Simulation summary

Formula & Space group & Case & observed & Functional & Remark & Result \\
\hline
Nb5Al2C3 & R-3m, no. 166 & - & - & r2SCAN+rVV10 & - & density 6.67 g/cm³; energy above competing phases 0 meV/atom; cohesive energy 7.08 eV/atom; states at Fermi level 0.28 per eV per atom \\
Sr3SbBO3 & P6_3/mmc, no. 194 & - & - & Boltzmann equation in the hybrid HSE06 & - & share of the lattice thermal conductivity that is tunnelling between modes in HSE06 at 300 K 5.87 %; ratio of the best direction's lattice thermal conductivity to the worst's at 300 K by the Boltzmann equation in HSE06 1.02; lattice thermal conductivity in its worst direction at 300 K by the Boltzmann equation in HSE06 2.53 W/(m K); mean width of the phonons, as a share of their frequency, in HSE06 at 300 K 2.5 %; mean lattice thermal conductivity at 300 K by the Boltzmann equation in HSE06 2.56 W/(m K) \\
CrSCl & Pmmn & - & - & r2SCAN+rVV10 & - & theoretical band gap 1.00 eV \\
AgZn2InSe4 & I-42m, no. 121 & temperature: 900, bands: hse06, carriers: electrons, doping: 19 & - & strained cells' levels (r2SCAN, without spin-orbit coupling) & - & electrons' deformation potential 5.1 eV \\
Sb4O5Br2 & P21/c & window: 120 400 & - & rev-vdW-DF2 & - & strongest Raman line between 120 and 400 cm⁻¹ 252 cm⁻¹; highest vibration at Γ, without the longitudinal shift 788 cm⁻¹ \\
InGa7As8 & F-43m, no. 216 & - & - & r2SCAN+rVV10 & - & bulk modulus 72 GPa \\
Sr2Rh5B4(133) slab & Fmmm, no. 69 & - & - & r2SCAN & - & surface energy 1.65 J/m² \\
β-Nb2N & - & - & - & PBEsol & - & phonon-limited resistivity at 300 K along the best direction 22.39 μΩ cm; ratio of the highest to the lowest resistivity by direction 1.28; phonon-limited resistivity at 77 K by Ziman's formula 3.23 μΩ cm; rise of the phonon-limited resistivity with temperature at 300 K 0.389 % per K; Drude lifetime of the electrons at 300 K 11.8 fs; plasma energy in PBEsol 3.98 eV \\
Gd2S3-type Sc2O3 & - & - & Sc2O3 (Ia-3): thermal conductivity 16.5 W/(m K) (single crystal); Sc2O3 (bixbyite, Ia-3): thermal conductivity 17 W/(m K) (298 K) & r2SCAN & - & lattice thermal conductivity along a at 300 K by the Boltzmann equation in r2SCAN 3.67 W/(m K); lattice thermal conductivity along b at 300 K by the Boltzmann equation in r2SCAN 6.40 W/(m K); lattice thermal conductivity along c at 300 K by the Boltzmann equation in r2SCAN 2.36 W/(m K); free path beyond which half of the heat is carried at 300 K by the Boltzmann equation in r2SCAN 3.3 nm; mean lattice thermal conductivity with one isotope of each element at 300 K by the Boltzmann equation in r2SCAN 4.15 W/(m K); share of the heat-carrying phonons' scattering that is by four-phonon collisions at 300 K by the Boltzmann equation in r2SCAN 16.0 % \\
Heusler Ru2MnGa & Fm-3m & - & - & r2SCAN & - & shear modulus 132 GPa; Young's modulus 332 GPa \\
Ag2HgCl5 & C2/c & - & - & r2SCAN+rVV10 & the magnetic order is undecided & net moment 0.00 μB per atom \\
Y4CuTe8(001) slab & Pc, no. 7 & - & - & r2SCAN+rVV10 & - & surface energy 0.59 J/m² \\
BaNbS3 & Pm-3m & (210) surface & - & r2SCAN & - & work function 3.99 eV \\
SnSe2 & Fd-3m, no. 227 & - & - & r2SCAN & - & lattice thermal conductivity in its best direction at 300 K by the Boltzmann equation in r2SCAN 3.68 W/(m K) \\
LaNi5Ge2(121) slab & Immm, no. 71 & spin-unpolarized & - & r2SCAN & - & surface energy 1.36 J/m² \\
ThTaN3 & Pnma & - & - & r2SCAN & - & volume 13.1 Å³ per atom \\
Cd4GeS6 & Cc, no. 9 & - & - & r2SCAN & - & net moment 0.00 μB per atom \\
bct Sn & I4/mmm, no. 139 & - & formation enthalpy -0.5 kcal/mol (II) & r2SCAN & - & energy of formation 0.23 eV per atom \\
orthorhombic La2TiO5 & - & - & density 5500 kg/m³, or 5.5 g/cm³ & r2SCAN+U+rVV10 & - & density 5.48 g/cm³; energy above competing phases 5 meV/atom \\
LaTe2 & Pma2, no. 28 & - & - & r2SCAN & - & width of the hyperbolic range of photon energy 0.00 eV; chroma C* 5; lightness L* 64; redness a* 4; yellowness b* -2; share of sunlight that a flat surface absorbs 57 % \\
Tb3Ga8 & Immm & - & - & r2SCAN & 4f moments left out & net moment 0.00 μB per atom \\
Ag2BeSnSe4 & I-42m, no. 121 & - & - & r2SCAN & - & lattice thermal conductivity along a at 300 K by the Boltzmann equation in r2SCAN 1.18 W/(m K); lattice thermal conductivity along b at 300 K by the Boltzmann equation in r2SCAN 1.18 W/(m K); lattice thermal conductivity along c at 300 K by the Boltzmann equation in r2SCAN 0.83 W/(m K); free path beyond which half of the heat is carried at 300 K by the Boltzmann equation in r2SCAN 9.8 nm; mean lattice thermal conductivity with one isotope of each element at 300 K by the Boltzmann equation in r2SCAN 1.07 W/(m K); share of the heat-carrying phonons' scattering that is by four-phonon collisions at 300 K by the Boltzmann equation in r2SCAN 29.1 % \\
Y5Sn4 & Cmce, no. 64 & - & - & r2SCAN & - & plasma energy in r2SCAN 2.38 eV; resistivity at 300 K of a square wire 8 nm wide in r2SCAN 65.1 μΩ cm; phonon-limited resistivity at 77 K by Ziman's formula in r2SCAN 11.12 μΩ cm; Drude lifetime of the electrons at 300 K in r2SCAN 14.3 fs; rise of the phonon-limited resistivity with temperature at 300 K in r2SCAN 0.351 % per K; ratio of the highest to the lowest resistivity by direction 4.30 \\
Fe2O2(TeO3) & P2_1/c, no. 14 & - & - & PBEsol+DMFT at 600 K with no U on the anions & - & photon energy at which an insulator's absorption reaches 5 per μm by DMFT 2.9 eV; absorption coefficient at 633 nm by DMFT 0.0 per μm; reflectance at 633 nm by DMFT 15 %; gap of the paramagnet in DMFT's optics 2.0 eV; solar absorptance of a 200 nm film by DMFT 13.9 % \\
CsKAg2Te2 & P-3m1, no. 164 & temperature: 300, bands: hse06, carriers: holes, doping: 19 & - & AMSET without the carriers' screening of phonons (r2SCAN's bands fitted to HSE06's, with spin-orbit coupling) & - & Seebeck coefficient with 10¹⁹ holes per cm³ at 300 K by AMSET 183 μV/K; peak power factor with holes at 300 K by AMSET 3.4 μW/(cm K²); peak power factor with holes at 300 K by AMSET along the best axis 5.0 μW/(cm K²); ratio of the best axis's peak power factor with holes at 300 K by AMSET to the worst axis's at that doping 48.7; peak figure of merit with holes at 300 K for an assumed lattice 0.09 \\
portlandite Ca(OH)2 & - & - & formation enthalpy -986.09 kJ/mol (single crystal, 298.15 K, solution calorimetry) & optB86b-vdW & - & energy of formation -1.98 eV per atom \\
Zr2Si & I4/mcm, no. 140 & - & volume 19.29 Å³/atom (diffraction) & r2SCAN & - & volume 19.4 Å³ per atom \\
Cu4FeGe2S7 & C2 & - & - & Boltzmann equation in r2SCAN & - & mean width of the phonons, as a share of their frequency, at 300 K by the Boltzmann equation in r2SCAN 2.88 % \\
Ag5Zn4 & I4/mmm, no. 139 & - & - & r2SCAN & - & density 9.33 g/cm³; energy above competing phases 28 meV/atom; cohesive energy 2.26 eV/atom; states at Fermi level 0.25 per eV per atom \\
AlTe & P63/mmc & - & - & a thermal average over PBEsol's bands (fitted to HSE06's, with spin-orbit coupling) & - & holes' conductivity mass on HSE06's bands 0.391 mₑ \\
Pb2TeS & R-3m & - & - & Boltzmann equation in r2SCAN & - & mean width of the phonons, as a share of their frequency, at 300 K by the Boltzmann equation in r2SCAN 13.76 % \\
Co(SCN)2 & C2/m, no. 12 & - & formation enthalpy 101 kJ/mol, or 0.15 eV/atom (298 K) & r2SCAN & - & energy of formation 0.14 eV per atom \\